Computed values

compound; space group; method; remark; result; experimental value
EuPaS₄; I4₁/amd; r2SCAN; -; "largest atomic moment 6.38 μB; magnetisation 0.00 T; lead of parallel spins over the best other order -32 meV per magnetic atom"; -
Mn3SeS2; Imm2; HSE06+D3; -; "largest atomic moment 4.25 μB; magnetisation 0.00 T; lead of parallel spins over the best other order -135 meV per magnetic atom"; -
Ti₂Cu; I4/mcm; r2SCAN; -; "largest atomic moment 0.57 μB; magnetisation 0.00 T; size of the spin polarisation at Fermi level 0.0 %; lead of parallel spins over the best other order -17 meV per magnetic atom"; -
GdOsH₆; R3m; r2SCAN; -; "largest atomic moment 6.93 μB; magnetisation 0.00 T; lead of parallel spins over the best other order -40 meV per magnetic atom"; -
TlMnF₄·H₂O; C2/c; r²SCAN+U; -; "largest atomic moment 3.28 μB; magnetisation 0.00 T; lead of parallel spins over the best other order -3 meV per magnetic atom"; TlMnF4(H2O) (phase not stated): ordered moment = 3.39 μB (powder, for Mn, neutron diffraction)
CaMn₂Bi₂; P3̄m1; r²SCAN+rVV10; -; "largest atomic moment 4.31 μB; magnetisation 0.00 T; lead of parallel spins over the best other order -216 meV per magnetic atom"; ordered moment = 3.85 μB (trigonal CaAl2Si2-type, for Mn, neutron diffraction)
Y₂NbRu₃; R3̄m; r2SCAN; the magnetic order is undecided; "largest atomic moment 0.35 μB; magnetisation 0.08 T; size of the spin polarisation at Fermi level 9 %; lead of parallel spins over the best other order 0.0 meV per magnetic atom"; -
ordered Fe₃Ge₀.₅Si₀.₅; Fm3̄m; r2SCAN; -; "largest atomic moment 2.69 μB; magnetisation 1.87 T; size of the spin polarisation at Fermi level 5 %; lead of parallel spins over the best other order 146 meV per magnetic atom"; -
Y2MgRuCl; P4/nmm; r²SCAN+rVV10; the magnetic order is undecided; "largest atomic moment 0.08 μB; magnetisation 0.02 T; size of the spin polarisation at Fermi level 8 %; lead of parallel spins over the best other order 3.1 meV per magnetic atom"; -
LaScSi; I4/mmm; r2SCAN; -; "largest atomic moment 0.25 μB; magnetisation 0.15 T; size of the spin polarisation at Fermi level 60 %"; -
In₂TaCl₆; I4/mmm; r²SCAN+rVV10; -; "largest atomic moment 0.52 μB; magnetisation 0.00 T"; -
LaScZn₂; P4/mmm; r2SCAN; -; "largest atomic moment 0.20 μB; magnetisation 0.07 T; size of the spin polarisation at Fermi level 3 %; lead of parallel spins over the best other order 5 meV per magnetic atom"; -
HfBe; Cmcm; r2SCAN; the magnetic order is undecided; "largest atomic moment 0.11 μB; magnetisation 0.11 T; size of the spin polarisation at Fermi level 30 %; lead of parallel spins over the best other order 2 meV per magnetic atom"; -
wurtzite manganese(II) oxide; P6₃mc; r²SCAN+U; -; "largest atomic moment 4.01 μB; magnetisation 0.00 T; lead of parallel spins over the best other order -139 meV per magnetic atom"; MnO (Fm-3m): ordered moment = 5 μB (for Mn, neutron diffraction)
TlCrGeS₄; Pm; r2SCAN; -; "largest atomic moment 2.68 μB; magnetisation 0.00 T; lead of parallel spins over the best other order -37 meV per magnetic atom"; -
PuIr₂B₂C; I4/mmm; r2SCAN; the magnetic order is undecided; "largest atomic moment 4.45 μB; magnetisation 0.72 T; size of the spin polarisation at Fermi level 60 %; lead of parallel spins over the best other order 3 meV per magnetic atom"; -
CoTe₂ (cobalt ditelluride); C2/m; r²SCAN+rVV10; -; "largest atomic moment 0.64 μB; magnetisation 0.00 T; size of the spin polarisation at Fermi level 0.0 %; lead of parallel spins over the best other order -7 meV per magnetic atom"; -
YZrBi; I4/mmm; r²SCAN+rVV10; the magnetic order is undecided; "largest atomic moment 0.13 μB; size of the spin polarisation at Fermi level 26 %"; -
CrSeI; P4₂/mmc; r2SCAN; -; "largest atomic moment 2.99 μB; magnetisation 0.44 T; lead of parallel spins over the best other order 9 meV per magnetic atom"; -
MgPuO4; Cmmm; r2SCAN; -; "largest atomic moment 1.95 μB; magnetisation 0.00 T; lead of parallel spins over the best other order -3 meV per magnetic atom"; -
GdReMnH₇; R3m; r2SCAN; -; "largest atomic moment 6.94 μB; magnetisation 0.00 T; lead of parallel spins over the best other order -24 meV per magnetic atom"; -
Cs₂ReCl₆ (cesium hexachlororhenate); Fm3̄m; r²SCAN+rVV10; -; "largest atomic moment 1.83 μB; magnetisation 0.00 T; lead of parallel spins over the best other order -8 meV per magnetic atom"; -
Ti₂SeS₂; C2/m; r2SCAN; the magnetic order is undecided; "largest atomic moment 0.36 μB; magnetisation 0.00 T; size of the spin polarisation at Fermi level 0.0 %; lead of parallel spins over the best other order -1.3 meV per magnetic atom"; -
FeCuAl₃; P3m1; r2SCAN; -; "largest atomic moment 1.63 μB; magnetisation 0.23 T; size of the spin polarisation at Fermi level 32 %; lead of parallel spins over the best other order 7 meV per magnetic atom"; -